Experiment gives LaSbTe (P4/nmm) a = 4.399, c = 9.566 Å (single crystal, 273 K, single-crystal X-ray diffraction). When LaSbTe (P4/nmm) is calculated with PBE, the length of lattice vector a is 4.424 Å, the c is 9.642 Å, the density ρ is 6.834 g/cm³, the mean nearest-neighbour (NN) spacing is 3.214 Å, the shortest Te–neighbor distance in the first coordination shell is 3.257 Å and the d_max from Te to its first coordination shell is 3.388 Å.
We ran PBE on BiSnIn4Au6 (C2/m) and found that its length of lattice vector a is 14.71 Å, its b lattice parameter is 5.030 Å, its c is 9.533 Å, its density ρ is 11.61 g/cm³, its mean nearest-neighbour (NN) spacing is 2.891 Å and its angle β between the conventional lattice vectors a and c is 127.1 °.
We ran LAK on Rh5B4 (P6_3/mmc) (external pressure of 6 GPa) and found that its DOS near EF (about ±0.4 eV) is 0.298 states/eV per atom.
When a 2D slab of Hf3S4Se2 is calculated with GLLB-SC (remark: doubtful), the electron effective mass m* is 0.44 m0.
When PdNiSi (F-43m) is calculated with MACE-MPA-0 (machine-learned potential), the ΔHf is -0.15 eV atom⁻¹.
When a 2D slab of VS2 (uniaxial ΔL/L0 = +0.75% along the in-plane direction orthogonal to a shortest lattice vector) is calculated with PBEsol, the lowest zone-centre optic mode frequency (negative when imaginary) is 248.8 cm-1.
When empressite (AgTe) ((001)-plane biaxial strain: -3.6%) is calculated with PBE, the hole effective mass (harmonic mean over directions) is 0.465 m0, the strain energy Es is 12.90 meV atom⁻¹ and the average in-plane stress (tensile positive) is -2.089 GPa.
When PdAg2H4 (I4/mmm) is calculated with PET-OMAD-S (machine-learned potential), the ΔHf is 0.12 eV atom⁻¹.
We ran PBEsol on LaScAl2O6 (R32) (at 7.5 GPa) and found that its electron effective mass m* is 2.01 m0.
We ran PET-MAD-S 1.6 (machine-learned potential) on Hf2VNbSi4 (Pmmm) and found that its lowest zone-centre optic mode frequency (negative when imaginary) is -134.2 cm-1.
We ran WC on bct Sn (I4/mmm) (starting from the Immm structure) (remark: doubtful: it includes the strain energy of another functional's geometry) and found that its energy relative to the β-Sn phase is 24.20 meV atom⁻¹.
We ran vdW-DF on fluorite-type PbF2 (+2.4% biaxial strain parallel to (001), zero out-of-plane strain) (remark: doubtful) and found that its hole effective mass (harmonic mean over directions) is 2.829 m0.
When CaF2-type CoSi2 (+1% uniaxial deformation along [111]) is calculated with PBE (remark: without LO-TO splitting), the top zone-centre optical mode is 329 cm-1.
In experiments on Ni (Fm-3m), the volume is 10.94 Å³/atom (293 K, diffraction). When Ni is calculated with LDA, the volume is 10.1 Å³/atom.
When NiPtMnFe3 (P4mm) ((001)-plane biaxial strain: -0.75%) is calculated with PET-OMat-S (machine-learned potential), the volume is 11.6 Å³/atom.
We ran PBE+D3(BJ) on a sheet of SnGeO4 (+1.6% uniaxial strain along a shortest lattice vector) (remark: without LO-TO splitting) and found that its top zone-centre optical mode is 575 cm-1.
When InLiPCl (R3m) (external pressure of 2 GPa) is calculated with CHGNet 0.3.0+D3(BJ) (machine-learned potential) (remark: without LO-TO splitting), the top zone-centre optical mode is 250 cm-1.
We ran PBEsol on ZrSe2 (P4_2/nmc) and found that its total energy with respect to the P21/c structure is 174.2 meV atom⁻¹.
We ran WC on NbVO4 (Cmmm) ((001)-plane biaxial strain: +1%) and found that its DOS near EF (about ±0.2 eV) is 0.515 states/eV per atom, its degree of spin polarisation around EF is 81.04 % and its maximum site-projected spin moment is 1.362 μ_B.
We ran PET-OMat-S (machine-learned potential) on FePb2Tl2O6 (I4/mmm) (remark: doubtful: it relaxed to a cell whose proportions differ from the given one's by over 8%; without LO-TO splitting) and found that its top zone-centre optical mode is 578 cm-1.
When Sn4C3Ge (P3m1) (+2% uniaxial deformation along [1-100]) is calculated with rev-vdW-DF2, the DOS near EF (about ±0.2 eV) is 0.214 states/eV per atom, the strain energy Es is 1.626 meV atom⁻¹ and the uniaxial stress (+ tensile, − compressive) is 1.780 GPa.
As measured, Sb2SeTe2 (R-3m) has a volume of 30.32 Å³/atom (302 K, diffraction). When tetradymite-type Sb2SeTe2 (R-3m) is calculated with PBE+D3(BJ), the volume is 29.7 Å³/atom.
We ran HSE06@PBE on a 2D slab of InBiSb4Te9 (remark: doubtful: the k-points may have missed a band edge, or a crossing of bands) and found that its computed electronic band gap is 0.74 eV.
In the lab, unstrained Zn2CaP2 (CaAl2Si2 type, P-3m1) shows a = 4.038, c = 6.836 Å (X-ray diffraction). We ran PBEsol on Zn2CaP2 (P-3m1) ((0001)-plane biaxial strain: -2%) and found that its length of lattice vector a is 3.907 Å, its c is 6.809 Å, its density ρ is 4.295 g/cm³, its mean nearest-neighbour (NN) spacing is 2.472 Å, its shortest Ca–neighbor distance in the first coordination shell is 2.873 Å and its d_max from Ca to its first coordination shell is 2.873 Å.
When Al2Zn (I4/mmm) (external pressure of 4 GPa) is calculated with PBEsol, the volume is 14.9 Å³/atom.
When a 2D slab of GaInS2 (in-plane strain: -2%, biaxial) is calculated with PET-MAD-S 1.6 (machine-learned potential), the lowest zone-centre optic mode frequency (negative when imaginary) is 54.11 cm-1.
Experimentally, unstrained CrSi2 (P6422) has a volume of 12.02 Å³/atom (diffraction). We ran PBEsol on CrSi2 (P6_422) ((0001)-plane biaxial strain: -0.75%) and found that its volume is 11.5 Å³/atom.
When Zn2Mn2N (Cmmm) (in the Mn2Co2N lattice) is calculated with PBEsol, the mean nearest-neighbour (NN) spacing is 1.885 Å and the Zn-site bond distance averaged over the first neighbor shell is 1.940 Å.
When Bi2MnP2I2 (R-3m) ((0001)-plane biaxial strain: -1.5%) is calculated with PBE, the maximum site-projected spin moment is 4.066 μ_B.
We ran PBE+D3 on Al2PSb (P-4m2) (-2.4% uniaxial deformation along [100]) and found that its lowest zone-centre optic mode frequency (negative when imaginary) is 92.61 cm-1.
In experiments on Si0.5Ge0.5 (alloy, amorphous), the optical gap is 1.45 eV (film, hydrogenated a-Si,Ge:H, about 50 at.% Ge, glow discharge, Tauc plot). We ran PBE0 on zinc-blende SiGe (F-43m) and found that its computed electronic band gap is 1.75 eV.
We ran LDA on PtTaTe4 (C2/m) (external pressure of 4 GPa) and found that its DOS near EF (about ±0.2 eV) is 0.598 states/eV per atom.